We ran MACE-MPA-0 (machine-learned potential) on MoGeSi (I4mm, tetragonal) (+2.4% biaxial strain in the (110) plane, other dimensions held) and found that its strain energy E<sub>s</sub> is 22.83 meV per atom and its half-trace of the in-plane stress tensor (compression negative) is 9.725 GPa.

We ran SevenNet-0 (machine-learned potential) on Li<sub>2</sub>AgF<sub>6</sub> (P-42<sub>1</sub>m, tetragonal) and found that its relative energy E<sub>rel</sub> (reference: P42/mnm ordering) is 101.0 meV per atom.

We ran DFT-PBEsol on CsAuO (Cmcm, orthorhombic) (remark: doubtful) and found that its b lattice parameter is 10.57 Å.

When Sb<sub>2</sub>CO<sub>5</sub> (Imm2, orthorhombic) (at 3 GPa) is calculated with PBE+D3(BJ), the m<sub>h</sub>* (harmonic average over directions) is 1.369 m0.

When a sheet of MoTe2 (+1.6% biaxial strain in its plane) is calculated with DFT-PBE, the average DOS within approximately ±0.2 eV of the Fermi level is 0.234 states/eV per atom.

We ran DFT-PBE on LiNbO3-type ZnTiO3 (R3c) (+1.5% uniaxial strain along [1-100]) (remark: doubtful) and found that its electron band mass is 2.11 m0.

When Zr<sub>2</sub>TaNbN<sub>4</sub> (P2/m, monoclinic) (at 8 GPa) is calculated with DFT-PBE, the length of lattice vector a is 5.463 Å, the b lattice parameter is 3.154 Å, the unit-cell edge length c is 5.438 Å, the theoretical density is 9.633 g/cm^3, the mean nearest-neighbour distance is 2.209 Å and the average distance from the Zr site to its 6 nearest neighbors is 2.248 Å.

Measurements on unstrained GaP (F-43m) find a volume of 20.24 Å³/atom (diffraction). When wurtzite GaP (P6<sub>3</sub>mc, hexagonal) (-0.75% biaxial strain in the (0001) plane) is calculated with DFT (LDA), the cell volume per atom is 19.8 Å3/atom.

We ran DFT-PBEsol on BiVTe4 (P2/m) (-3.6% biaxial strain in the (001) plane) and found that its longest Te bond length in the first coordination shell is 2.670 Å and its ε<sub>⊥</sub> (normal to the (001) plane) is 2.517 %.

When CdMg4S4Te (R3m) is calculated with PBEsol+D3(BJ) (remark: without LO-TO splitting), the highest-frequency Γ mode without LO–TO splitting is 392 1/cm.

When ordered Ge<sub>1.5</sub>Si<sub>1.5</sub>N<sub>4</sub> (R-3m, rhombohedral) is calculated with revPBE, the cell volume per atom is 9.4 Å3/atom.

We ran DFT-PBE on ordered Ge<sub>0.625</sub>Si<sub>0.375</sub> (P3m1, trigonal) (+3% biaxial strain in the (0001) plane, other dimensions held) (remark: doubtful) and found that its strain energy E<sub>s</sub> is 21.28 meV per atom.

We ran DFT-r2SCAN on Ta<sub>5</sub>NbN<sub>6</sub> (Cm, monoclinic) (-0.5% biaxial strain in the (010) plane) and found that its longest Ta bond length in the first coordination shell is 2.166 Å and its ε<sub>⊥</sub> (normal to the (010) plane) is 0.246 %.

Experiment gives unstrained AuAgTe4 (P2/c) a volume of 27.81 Å³/atom (diffraction). We ran DFT-PBEsol on sylvanite AuAgTe<sub>4</sub> (-4.5% biaxial strain in the (100) plane) and found that its cell volume per atom is 25.0 Å3/atom.

We ran DFT-PBEsol on Ga<sub>4</sub>NPAs<sub>2</sub> (Aem2, orthorhombic) and found that its theoretical density is 5.291 g/cm^3, its mean nearest-neighbour distance is 2.149 Å, its length of lattice vector a is 7.539 Å, its b lattice parameter is 7.537 Å and its unit-cell edge length c is 10.46 Å.

We ran vdW-DF-cx on PtCu<sub>3</sub>Sn<sub>4</sub> (P2/m, monoclinic) (+2% biaxial strain in the (010) plane, other dimensions held) and found that its calculated energy band gap is 0.00 eV.

In the lab, MnAu4 (I4/m) shows a saturation moment per atom of 0.83 μB (Ni4Mo type, 0 K, ordered state). We ran DFT-PBE on MnAu<sub>4</sub> (I4/m, tetragonal) and found that its net magnetic moment μ is 0.83 μB per atom.

When CSnO<sub>4</sub> (P2<sub>1</sub>, monoclinic) is calculated with DFT-PBE, the lowest Γ-point phonon frequency excluding acoustic modes (imaginary reported as negative) is 99.77 1/cm.

When RuNi<sub>3</sub>N (C2/m, monoclinic) is calculated with PET-OMat-S (machine-learned potential) (remark: without LO-TO splitting), the highest-frequency Γ mode without LO–TO splitting is 654 1/cm.

We ran BLYP on ordered Mg<sub>0.2</sub>Zn<sub>0.8</sub>S (R3m, rhombohedral) and found that its m<sub>h</sub>* (harmonic average over directions) is 0.436 m0.

Experimentally, VO (Fm-3m) at ambient pressure has a volume of 8.74 Å³/atom (diffraction). We ran DFT-PBE on VO (I4/mmm, tetragonal) (at 8 GPa) and found that its cell volume per atom is 9.3 Å3/atom.

We ran SevenNet-0 (machine-learned potential) on AlC<sub>2</sub>N (P222<sub>1</sub>, orthorhombic) and found that its modulus of rigidity (Hill average) is 96.28 GPa, its VRH Young's modulus is 258.9 GPa, its ν<sub>H</sub> is 0.344, its theoretical Vickers hardness (H<sub>v</sub>, empirical model) is 14.54 GPa, its longitudinal wave velocity of the polycrystalline aggregate is 11.09 km/s and its transverse wave speed c<sub>T</sub> in a polycrystalline solid is 5.401 km/s.

We ran DFT-PBE on ordered SnS<sub>1.5</sub>Te<sub>0.5</sub> (P3m1, trigonal) (remark: doubtful: it includes the strain energy of another functional's geometry) and found that its E<sub>form</sub> is 0.01 eV/atom.

We ran vdW-DF-C09 on cubic perovskite PbSnO3 (Pm-3m) (+2% uniaxial strain along [001]) and found that its electron band mass is 0.22 m0.

We ran DFT-PBE on WMo<sub>2</sub> (Fmmm, orthorhombic) (-1% biaxial strain in the (100) plane) and found that its longest Mo bond length in the first coordination shell is 2.739 Å and its ε<sub>⊥</sub> (normal to the (100) plane) is 0.741 %.

When PbGe7 (Pmm2) is calculated with DFT-PBE, the cell volume per atom is 26.0 Å3/atom.

When unstrained Na2CO3 (C2/m) is measured, the refractive index is 1.535 (powder). We ran DFT-PBE on Na2CO3 (C2/m) (+1.5% biaxial strain in the (001) plane) and found that its lowest Γ-point phonon frequency excluding acoustic modes (imaginary reported as negative) is -81.48 1/cm, its mean electronic dielectric constant ε<sub>∞</sub> is 2.319 and its orientationally averaged refractive index in the long-wavelength limit is 1.523.

We ran r2SCAN+rVV10 on NbWSSe<sub>3</sub> (P3m1, trigonal) (-1% biaxial strain in the (0001) plane) and found that its average DOS within approximately ±0.2 eV of the Fermi level is 0.465 states/eV per atom.

When a two-dimensional structure of Bi<sub>3</sub>SbTe<sub>6</sub> is calculated with DFT-PBEsol, the length of lattice vector a is 4.307 Å, the b lattice parameter is 7.479 Å, the mean nearest-neighbour distance is 3.037 Å and the thickness between the outermost atoms is 7.483 Å.

When BaSrO2 (R-3m) is calculated with HSE06@PBE, the calculated energy band gap is 4.00 eV.

When La<sub>2</sub>PtAlSn<sub>2</sub> (Imm2, orthorhombic) is calculated with PET-OMAD-S (machine-learned potential), the E<sub>form</sub> is -0.81 eV/atom.

We ran revTPSS on LaCo3B4O12 (R32) and found that its calculated energy band gap is 1.14 eV.